When MgBe3C2 (P6_3mc) is calculated with r2SCANh, the calculated band gap Eg is 1.42 eV.

We ran HSE06 on MgAlVO4 (Cmcm) and found that its calculated band gap Eg is 3.36 eV.

We ran r²SCAN on AlF (aluminum monofluoride) (P4/mmm) and found that its calculated band gap Eg is 0.00 eV.

We ran HSE06 on BeTe (beryllium telluride) (F-43m) and found that its calculated band gap Eg is 2.70 eV. Measurements on it find a band gap of 2.7 eV (zincblende).

We ran HSE06 on Co3B7O13Br (Cc) and found that its calculated band gap Eg is 4.63 eV.

We ran HSE06 on GeO (germanium monoxide) (P2_1/c) and found that its calculated band gap Eg is 2.26 eV.

When ScZr3N5 (Pbam) is calculated with r²SCAN, the calculated band gap Eg is 0.00 eV.

We ran r2SCAN+rVV10 on MoS3 (molybdenum trisulfide) (P-3m1) and found that its calculated band gap Eg is 0.00 eV.

When MgAlBO4 (Pnma) is calculated with HSE06, the calculated band gap Eg is 8.31 eV.

When La4GdO7 (R-3m) is calculated with HSE06, the calculated band gap Eg is 0.47 eV.

We ran r2SCAN+rVV10 on AgCuFeAlTe4 (Pmm2) and found that its calculated band gap Eg is 0.37 eV.

When BeAl2SiN4 (I-4) is calculated with r²SCAN, the calculated band gap Eg is 4.04 eV.

We ran DD-RSH-CAM with spin-orbit coupling on LiLuO2 (I4_1/amd) and found that its calculated band gap Eg is 7.50 eV.

When CaYFe4Si4 (P4/mmm) is calculated with r²SCAN, the calculated band gap Eg is 0.00 eV.

We ran HSE06 on Ca3Nb4O12F2 (R-3m) and found that its calculated band gap Eg is 4.21 eV.

When Mg2Sc2O5 (P2_1/c) is calculated with r²SCAN, the calculated band gap Eg is 3.66 eV.